Simulation summary

Crystal  Space group  Case  Method  Remark  Result  measured
Na2AuP  Cmcm  -  HSE06  -  theoretical band-gap energy 0.8 eV  -
Rh₆MgLi₄Sb₆  Im-3m  -  a learned potential, quasi-harmonic to first order, on a structure that the potential relaxed and DFT didn't  -  orientationally averaged coefficient of linear thermal expansion α at room temperature from a machine-learned interatomic potential 11.3 ppm/°C; mean α_L (ML potential, 300–1000 K) 12.0 ppm/°C; thermodynamic Grüneisen parameter at room temperature computed with a machine-learned interatomic potential 1.37; constant-volume temperature derivative of pressure at room temperature from a machine-learned force field 2.89 MPa/K; linear thermal expansion coefficient along the a axis at room temperature from a machine-learning potential 11.3 ppm/°C; α_b (300 K, MLIP) 11.3 ppm/°C  -
PdMg₂O₄  Imma  -  r2SCAN  -  mean atomic volume 11 Å³ per atom  -
In₃PO₄  P1  -  r2SCAN  -  mean atomic volume 17 Å³ per atom  -
K₃TeO₄F  P-43m  -  r2SCAN  -  mean atomic volume 20 Å³ per atom  -
Li8SiO6  Cm  -  a calculation of effective masses (r2SCAN on HSE06's structure, without spin-orbit coupling)  -  direction-averaged hole mass 6.91 m_e; m*_DOS,e 0.64 m_e; effective electron mass m_n* in the direction of lowest mass 0.55 m_e; largest principal value of the conduction-band effective mass tensor 0.73 m_e; energy separation to the next conduction band at the CBM 2.50 eV; DOS effective mass m_d* for holes 12.96 m_e  -
Ni₃Na₂S₄  Fmmm  gap: HSE06, wavelength: 589, thickness: 500  r2SCAN with independent particles and HSE06's gap, at long wavelengths  -  n(0) (IPA) 2.67; Δn(ω→0) in the IPA 0.078  -
Re3SnAs6  Cmce  -  r2SCAN  -  optical permittivity ε_opt 22.65  -
CdHg₂Li  Cmcm  -  PBEsol  -  thermal pressure coefficient at room temperature (PBEsol) 4.85 MPa/K  -
AgAsS  Pnma  -  r2SCAN+D4, averaged at 300 K  -  direction-averaged hole mass 0.27 m_e  -
SbAsOS₂  P2₁/c  -  r2SCAN  -  mean atomic volume 21 Å³ per atom  -
Y₂SrSi₃O₁₀  P4/mmm  -  r2SCAN  -  mean atomic volume 11 Å³ per atom  Y2SrSi3O10 (P-1): volume = 12.83 Å³/atom (diffraction)
CaBr2Cl4  P2/m  -  r2SCAN  -  mean atomic volume 30 Å³ per atom  -
Hf₂BCl₂  R-3m  wavelength: 633, thickness: 10  r2SCAN+rVV10  -  minimum plasma energy over polarizations 0.42 eV; 633 nm reflectivity 36 %; −Re(ε)/Im(ε) at a wavelength of 633 nm 0.00; L* colour parameter 63; color coordinate a* -2; yellowness (b*) 21  -
VCuCs₂S₄  Fddd  -  r2SCAN+rVV10 with independent particles and HSE06's gap, where absorption reaches 1 per μm  by direct transitions alone, 0.37 eV above the indirect gap  photon energy at which the absorption coefficient reaches 1 μm⁻¹ 2.66 eV  -
Ca₈SrP  P-3m1  wavelength: 532, thickness: 10  PBEsol, from the optical spectrum  -  ħω_p (Drude) 2.40 eV  -
ZnSe  Fm-3m  -  r2SCAN, from the optical spectrum  -  ħω_p (Drude) 2.37 eV  -
ZrIrSb  F-43m  start: r²SCAN  G0W0@r2SCAN  -  smallest direct quasiparticle gap from G0W0 on top of r2SCAN 2.23 eV; energy of the minimum direct gap above E_g in r²SCAN-based G₀W₀ 0.31 eV  smallest direct gap = 1.9 eV (powder, diffuse reflectance)
delta-lithium aluminium oxide  -  -  r2SCAN  -  total (electronic + ionic) dielectric constant 14  -
Hg₂BaK  Fm-3m  -  linear response in PBEsol  -  electron-phonon coupling constant 0.84  -
permingeatite (Cu₃SbSe₄)  -  -  HSE06  -  total magnetic moment per atom 0.0 Bohr magnetons per atom  -
lithium indate  I4₁/amd  -  HSE06  -  theoretical smallest valence-to-conduction band separation at the same k-point 4.10 eV  -
Cu₆KSe₅  P-4m2  -  r2SCAN  -  total magnetic moment per atom 0.0 Bohr magnetons per atom  -
SrCaSi  P4/nmm  -  r2SCAN  -  mean atomic volume 34 Å³ per atom  SrCaSi (Pnma): volume = 30.63 Å³/atom (diffraction)
Cd₃Sr₄Se₇  R3  -  r2SCAN+rVV10  -  total magnetic moment per atom 0.0 Bohr magnetons per atom  -
Pb2DyTaO6  Pnma  -  HSE06  4f levels left out  theoretical smallest valence-to-conduction band separation at the same k-point 3.97 eV  -
GaCr₂Lu  Fm-3m  -  r2SCAN+rVV10  -  electron band mass 0.41 m_e  -
sodium tetrafluoroaurate(III)  P4/mbm  -  PBEsol  -  total magnetic moment per atom 0.0 Bohr magnetons per atom  -
Tl₃Ba  P6₃/mmc  -  anisotropic Eliashberg theory in PBEsol  -  superconducting transition temperature from anisotropic Eliashberg theory 2.0 K  -
SbAsI₆  R3  -  r2SCAN+rVV10  -  total magnetic moment per atom 0.0 Bohr magnetons per atom  -
lithium aluminum tetrabromide  Cmcm  -  LDA  -  mean atomic volume 25 Å³ per atom  -
IrLu₂H₂  I4/mmm  -  r2SCAN  -  ρ(300 K) 11 μΩ cm  -